Computed values

## hexagonal K$_{3}$B$_{9}$C$_{19}$N$_{4}$ (space group P$\bar{6}$m2)
DFT-r2SCAN results
computed band gap: 0.00 eV

## orthorhombic Mg$_{3}$Ga$_{6}$As$_{8}$ (space group Pmm2)
DFT-r2SCAN results
density: 4.63 g/cm³
cohesive energy: 3.10 eV/atom

## tetragonal Sr$_{2}$Ir (space group I4/mcm)
DFT-PBEsol results
net magnetic moment: 0.00 μB/atom

## tetragonal LuCuThS$_{4}$ (space group P4$_{1}$22)
DFT-r2SCAN results
density: 5.98 g/cm³
energy above competing phases: 116 meV/atom
cohesive energy: 5.49 eV/atom

## monoclinic BiAsO$_{4}$ (space group P2$_{1}$/m)
DFT-r2SCAN results
mean surface energy of the equilibrium shape: 0.45 J/m²
share of the equilibrium shape on its main form of face: 32 %
flatness of the equilibrium shape: 1.21
elongation of the equilibrium shape: 1.27
sphericity of the equilibrium shape: 0.85
formation energy of a 5 nm particle: -1.362 eV per atom

## HfTa3C4 (space group Pm-3m), (100) surface
DFT-r2SCAN results
remark: on the TaC side of (100), N next to Ta, H to C
energy of NH3's fragments side by side in r2SCAN: -0.16 eV

## Ca3SnTe4 (space group Pm-3m), (100) surface
r2SCAN+rVV10 results
surface energy: 0.43 J/m2

## rock-salt LaP (space group Fm$\bar{3}$m)
DFT-r2SCAN results
volume: 28.0 Å³/atom
observed: volume 27.34 Å³/atom (diffraction)

## orthorhombic Hf$_{15}$Ga$_{5}$Sn$_{4}$ (space group Cmcm)
DFT-r2SCAN results
shear modulus: 74 GPa
Young's modulus: 186 GPa

## Sr2OsO6 (space group P42/mnm)
DFT-HSE06 results
computed least direct gap: 2.15 eV

## orthorhombic V$_{3}$Tc$_{2}$Al (space group Cmmm)
DFT-r2SCAN results
computed band gap: 0.00 eV

## monoclinic TiNb$_{12}$Se$_{25}$ (space group Pm)
r2SCAN+rVV10 results
volume: 26.0 Å³/atom

## (0 0 1) monoclinic LaSb$_{3}$S$_{6}$ surface (space group P2$_{1}$/m)
RPBE results
adsorption energy of H by RPBE: 0.77 eV

## trigonal Hf$_{2}$Zr$_{2}$Tl$_{2}$C$_{3}$ (space group P$\bar{3}$m1)
DFT-r2SCAN results
volume: 16.8 Å³/atom

## WAs2O7 (space group C2)
r2SCAN+U results
bulk modulus: 23 GPa

## Sr2Bi2W3SiO16 (space group P-4), Cl on O's site
the study of a defect (r2SCAN+rVV10, against HSE06's band edges, with one trapped carrier's self-interaction removed) results
defect's formation energy in mid-gap, under the growth that favours it: 0.66 eV

## triclinic Ag$_{7}$CuMnGa$_{7}$O$_{8}$S$_{8}$ (space group P1)
DFT-HSE06 results
computed band gap: 0.47 eV

## (1 0 1) orthorhombic CaCoSi surface (space group Pnma)
RPBE results
adsorption energy of whole N2 in RPBE: -0.99 eV

## orthorhombic HfAg (space group Cmcm)
DFT-r2SCAN results
remark: the magnetic order is undecided
net magnetic moment: 0.00 μB/atom

## GaO (space group R-3)
DFT-r2SCAN results
density: 4.60 g/cm³
energy above competing phases: 73 meV/atom
cohesive energy: 4.54 eV/atom

## tetragonal RhPt$_{4}$ (space group I4/m)
DFT-r2SCAN results
net magnetic moment: 0.47 μB/atom

## (1 1 0) antiperovskite La$_{3}$PbC surface
r2SCAN+rVV10 results
remark: perhaps lowered by a distortion
surface energy: 0.99 J/m2

## orthorhombic Li$_{3}$ScAl$_{2}$C$_{3}$ (space group Imm2)
DFT-r2SCAN results
net magnetic moment: 0.00 μB/atom

## Cu3Sc4O8 (space group R-3m), (0001) surface
DFT-r2SCAN results
surface energy: 0.96 J/m2